Simulation summary

We ran DFT (r2SCAN) on orthorhombic Ca3 In2 Zn2 (Cmmm, no. 65) and found that its V/N is 25.4 A^3/atom. We ran DFT (r2SCAN) on monoclinic Al1 Ga1 Y2 (P2_1/m, no. 11) and found that its V/N is 24.7 A^3/atom. When monoclinic Cs1 S4 Si1 Y1 (P2_1, no. 4) is calculated with r²SCAN+rVV10, the V/N is 26.5 A^3/atom. We ran r²SCAN+rVV10 on hexagonal Cu1 Rb1 Te1 (P-6m2, no. 187) and found that its V/N is 30.2 A^3/atom. When Y6CTe5 (C2/m) is calculated with r²SCAN+rVV10, the V/N is 27.0 A^3/atom. When tetragonal Pd2 Ti3 Zn1 (P4mm, no. 99) is calculated with DFT (r2SCAN), the V/N is 15.5 A^3/atom. We ran DFT (r2SCAN) on monoclinic CuCmS2 (P2_1/c, no. 14) and found that its V/N is 19.3 A^3/atom. We ran DFT (r2SCAN) on rhombohedral Pd4 Sc1 Zn3 (R-3m, no. 166) and found that its V/N is 14.8 A^3/atom. We ran r²SCAN+rVV10 on rhombohedral I6 Na2 Np1 (R-3, no. 148) and found that its V/N is 39.3 A^3/atom. When Mg2Pd3Zn3 (Pmmm) is calculated with DFT (r2SCAN), the V/N is 14.9 A^3/atom. When monoclinic C15H13N3O4 (P2_1, no. 4) is calculated with r²SCAN+rVV10, the V/N is 9.4 A^3/atom. When Sc3MgRh (C2/m) is calculated with DFT (r2SCAN), the V/N is 21.0 A^3/atom. When orthorhombic Au6 Mn1 Pd5 (Cmmm, no. 65) is calculated with DFT (r2SCAN), the V/N is 16.2 A^3/atom. When Heusler ScNi2Ga is calculated with DFT (r2SCAN), the V/N is 13.4 A^3/atom. As measured, it has a volume of 13.67 Å³/atom (diffraction). We ran DFT (r2SCAN) on hexagonal Sc6 Y2 Zr1 (P6/mmm, no. 191) and found that its V/N is 26.1 A^3/atom. We ran r²SCAN+rVV10 on tetragonal iron indium selenide (I-4, no. 82) and found that its V/N is 27.0 A^3/atom.